Simulation summary

Formula, Space group, System, Functional, Remark, Result, measured
inverse spinel NFO, No. 74, -, vdW-DF2, -, spin moment of Ni 1.40 μB; spin moment of Fe 3.54 μB, "NiFe2O4 (inverse spinel, Fd-3m): ordered moment = 2.22 μB (for Ni, octahedral B site, neutron diffraction), ordered moment = 4.86 μB (for Fe, tetrahedral A site, neutron diffraction)"
trippkeite copper(II) metaarsenite, -, -, LAK, without LO-TO splitting, highest zone-center phonon frequency 789 cm-1, highest zone-centre phonon = 810 cm⁻¹ (micro-Raman)
russellite BWO, -, on the r2SCAN structure, B3LYP, -, theoretical least direct gap 3.74 eV, -
CaGeO3 perovskite, Pnma, -, BEEF-vdW, -, bulk modulus 158 GPa, bulk modulus = 194.6 GPa (ultrasonic interferometry with synchrotron X-rays)
cubic magnesia, No. 225, -, MS2, -, volume 9.2 Å³/atom, "volume = 9.35 Å³/atom (300 K, diffraction)"
NASICON-type RbTi2(PO4)3, -, -, revPBE+D3, -, bulk modulus 111 GPa, "bulk modulus = 104 GPa (R-3c, single crystal, high-pressure single-crystal XRD)"
cubic Nb3Ir, No. 223, -, DFT (PBEsol), -, volume 16.7 Å³/atom, volume = 16.92 Å³/atom (diffraction)
h-lutetium manganite, No. 185, -, HSEsol, -, volume 11.6 Å³/atom, volume = 11.98 Å³/atom (diffraction)
post-perovskite CaPtO3, -, -, optB86b-vdW, -, lattice constant a 3.158 Å; lattice constant b 9.860 Å; lattice constant c 7.372 Å, "a = 3.126, b = 9.92, c = 7.351 Å (on the paper's own axes)"
monoclinic Tl2SnS3, No. 12, -, vdW-DF-cx, -, lattice constant a 22.798 Å; lattice constant b 3.849 Å; lattice constant c 7.322 Å; cell angle β 94.21 degrees, -
hexagonal In2BP3O12, No. 176, on the r2SCAN structure, evGW0, -, theoretical least direct gap 7.86 eV, -
wurtz-stannite copper zinc silicon sulfide, -, -, HSE06 hybrid DFT, -, theoretical band gap 2.64 eV, "band gap = 2.94 eV (orthorhombic, wurtzite-derived)"
rhombohedral BiFeO3, R3c, -, vdW-DF-cx, -, volume 12.2 Å³/atom, "volume = 12.36 Å³/atom (296 K, diffraction)"
cesium hexaiodostannate(IV) double perovskite, -, on the r2SCAN+rVV10 structure, LC-ωPBE, -, theoretical least direct gap 5.20 eV, -
orthorhombic Sr2Bi2O5, No. 62, -, r2SCAN0, -, volume 18.7 Å³/atom, -
trigonal barium nickel tantalate, No. 164, -, r2SCANh, -, formation energy -3.11 eV/atom, -
monoclinic gallium sesquisulfide, -, -, DFT-LDA, the highest of several in any direction, LO phonon at Γ 424 cm⁻¹, "Ga2S3 (γ, F-43m): zone-centre LO phonon = 10.8 THz (298 K, infrared reflectivity)"
CrSi, P213, -, DFT (PBE), -, spin moment of Cr 0.29 μB, -
monoclinic strontium yttrium tantalate, No. 14, -, RPBE, -, static dielectric constant 36.3, "Sr(Y0.5Ta0.5)O3 (alloy, perovskite): static permittivity = 28 (ceramic, microwave frequency)"
orthorhombic Ba5In4Te4S7, No. 44, on the r2SCAN+rVV10 structure, "G0W0 and the Wannier-Mott model, for the lowest exciton, which may be dark or indirect", with the binding by the Wannier–Mott model, theoretical optical gap 2.50 eV, band gap = 2.13 eV (optical absorption edge)
tetragonal erbium orthophosphate, -, -, vdW-DF-cx, -, lattice constant a 6.836 Å; lattice constant c 5.982 Å, "a = 6.863, c = 6.007 Å (zircon)"
KTP-type rubidium titanyl phosphate, -, -, HSE06 hybrid DFT, -, elastic constant C33 164 GPa; elastic constant C44 56.9 GPa; elastic constant C66 48.3 GPa, -
trirutile cobalt tantalate, -, -, HSE06 hybrid DFT, -, spin moment of Co 2.64 μB, -
defect chalcopyrite zinc gallium selenide, -, -, HSE06+D3, -, theoretical least direct gap 2.65 eV, "band gap = 2.47 eV (powder, 295 K, diffuse reflectance)"
RbCoF3, Pm-3m, -, B3LYP, in its own antiferromagnetic order, net magnetic moment 0.00 μB/atom, -
B2 cesium auride, -, -, vdW-DF2, -, formation energy -0.80 eV/atom, -
3C-silicon carbide, -, -, rev-vdW-DF2, -, volume 10.4 Å³/atom, volume = 10.35 Å³/atom (diffraction)
langasite-type catangasite, -, -, optB88-vdW, -, elastic constant C33 216 GPa; elastic constant C44 28.3 GPa; elastic constant C66 38.8 GPa, "C33 = 218.3 GPa (4.2 K, ultrasonic pulse-echo), C44 = 41.5 GPa (impedance and pulse-echo), C66 = 44.2 GPa (langasite type, single crystal, 298 K, resonance-antiresonance)"
CdSb-type zinc monoarsenide, -, -, r2SCANh, -, lattice constant a 5.660 Å; lattice constant b 7.246 Å; lattice constant c 7.560 Å, "a = 5.673, b = 7.275, c = 7.557 Å (300 K, diffraction, on the paper's own axes)"
skutterudite cobalt triarsenide, -, -, RPBE, -, formation energy -0.21 eV/atom, -
TlInP2Se6, P-1, -, revPBE, it relaxed far from the starting structure, formation energy -0.28 eV/atom, -
2H-SnS2, P-3m1, -, r2SCAN+D3, -, elastic constant C33 28.8 GPa; elastic constant C44 9.1 GPa; elastic constant C66 50.1 GPa, "C33 = 39 GPa (2H (also labelled 1T), trigonal berndtite, single crystal, 295 K, rho*v_L^2 from time-domain Brillouin scattering velocity)"